MgHgZnS3 (P3m1); PET-OMAD-S+D3(BJ) (machine-learned potential); atomic volume: 22 Å³ per atom
Ni2SSe (P4mm), sheet, 3 layers; rev-vdW-DF2 (remark: doubtful); energy of cleavage: 0.5 J m-2
intermetallic MnFe₂ (P3̄m1), (0001) slab, 7.1 Å film; PET-OMat-S (machine-learned potential); surface energy σ: 2.8 J m-2
intermetallic NiFe (R3̄m); r2SCAN; DOS within ~0.4 eV of EF: 0.825 states/eV per atom; spin polarization near the Fermi level: -68.30 %; largest local magnetic moment (spin contribution): 2.831 μB; vs experiment: NiFe (alloy, Fm-3m): ordered moment = 2.6 μB (for Fe, neutron diffuse scattering)
PtSe₂Te₂Ti (Cm), sheet, 1 layer; LDA (remark: doubtful); workfunction: 4.9 eV
AlCl₂FeO₂ (Pmm2); rev-vdW-DF2 (remark: not the ground state); atomic volume: 15 Å³ per atom
RuFe (Pm-3m), (110) surface, 4.2 Å film; PBE; calculated bandgap: 0.0 eV
Cd₂HgSeTe₂ (P3m1), (112̄0) slab, 6.7 Å film; PBEsol; valence band maximum below the vacuum level: 5.2 eV
wurtzite AlSb; AM05; calculated bandgap: 1.1 eV; vs experiment: AlSb (sphalerite, F-43m): band gap = 1.6 eV (298 K)
Mo2Se2TeS, sheet; optB88-vdW; valence band maximum below the vacuum level: 5.0 eV
Al₃AsGa₂Sb₄ (R3m), (112̄0) slab, 4.3 Å film; PBEsol+D3 (remark: doubtful: it includes the strain energy of another functional's geometry); surface energy σ: 0.7 J m-2
PbSeO3 (P21/m), (001) surface, 12.8 Å film; LDA; valence band maximum below the vacuum level: 6.1 eV